Q: What does DD-r2SCANH with spin-orbit coupling give for Al4As3Sb (P-43m)?
A: The calculated band gap is 1.44 eV.

Measurements on Cd5O6Zn (alloy, Fm-3m) find an optical gap of 2.88 eV (film, optical absorption).
Q: What does r²SCAN give for Cd5O6Zn (P31m)?
A: The calculated band gap is 0.22 eV.

Q: What does r²SCAN give for Ag5Li8 (I-43m)?
A: The calculated band gap is 0.00 eV.

Task: estimate the r2SCANh result for half-Heusler NiSnTh.
Answer: calculated band gap 0.79 eV

Q: What does HSE06 give for CdNSc3 (Pm-3m)?
A: The calculated band gap is 0.00 eV.

Task: estimate the r²SCAN result for As2Ba3O6 (R-3m).
Answer: calculated band gap 3.30 eV

Q: What does QSGW give for K2P2Sn (Ibam)?
A: The calculated band gap is 2.96 eV.

Task: estimate the HSE06 result for Ba2PbO3 (P-1).
Answer: calculated band gap 3.64 eV

Task: estimate the r²SCAN result for AsNaNiO4 (R-3).
Answer: calculated band gap 2.98 eV

Task: estimate the r²SCAN result for Al2Au3Sr3 (Cmcm).
Answer: calculated band gap 0.00 eV

Q: What does HSE06 give for CsDySe3Zn (Cmcm) (remark: 4f levels left out)?
A: The calculated band gap is 3.02 eV.

Q: What does HSE06 give for B3O6Sc (Ibam)?
A: The calculated band gap is 5.83 eV.

Q: What does HSE06+D3 give for BaBr6Sn2 (P2_1/c)?
A: The calculated band gap is 3.79 eV.

In experiments on In6S7 (P21/m), the band gap is 0.64 eV (single crystal, electrical conductivity and Hall coefficient against temperature).
Q: What does GW (G0W0 from r2SCAN) give for In6S7 (hexaindium heptasulfide) (P2_1/m) (start: r²SCAN)?
A: The calculated band gap is 0.92 eV.

Task: estimate the r2SCAN+rVV10 result for La8Te2S2I5 (P-3m1).
Answer: calculated band gap 0.00 eV

Task: estimate the HSE06 result for CaEr2Te4 (P2/m) (remark: 4f levels left out).
Answer: calculated band gap 1.20 eV

Q: What does r²SCAN give for Ac2Au2Pb (P4/mbm)?
A: The calculated band gap is 0.00 eV.

In experiments on CuS2Sc (P3m1), the band gap is 2.05 eV (powder, diffuse reflection spectroscopy).
Q: What does HSE06 give for CuS2Sc (P3m1)?
A: The calculated band gap is 2.00 eV.

Task: estimate the G0W0 with spin-orbit coupling result for Sb2Se2Te (R-3m).
Answer: calculated band gap 0.51 eV

Q: What does HSE06 give for CuCdGaSe3 (Cm)?
A: The calculated band gap is 0.83 eV.

Task: estimate the r2SCAN+rVV10 result for TlGeI3 (Pnma).
Answer: calculated band gap 2.09 eV

Task: estimate the GW (G0W0 from r2SCAN) result for Ti3SnO8 (P2) (start: r²SCAN).
Answer: calculated band gap 4.22 eV

Task: estimate the r²SCAN result for N48PdSc16W15 (P1).
Answer: calculated band gap 0.91 eV

Task: estimate the DD-r2SCANH with spin-orbit coupling result for CuAu-I AlAs2In.
Answer: calculated band gap 1.53 eV